Calculated properties

SrCuSb (P63/mmc) by DFT-r2SCAN => shear modulus 38 GPa, Young's modulus 92 GPa; vs lab value: shear modulus 35 GPa (polycrystal, 99% dense, 295 K, sing-around ultrasonics), Young's modulus 85 GPa (polycrystal, 99% dense, 295 K, sing-around ultrasonics)
Th2CuAl (#38), (111)-oriented surface by DFT-r2SCAN => surface energy 1.14 J/m²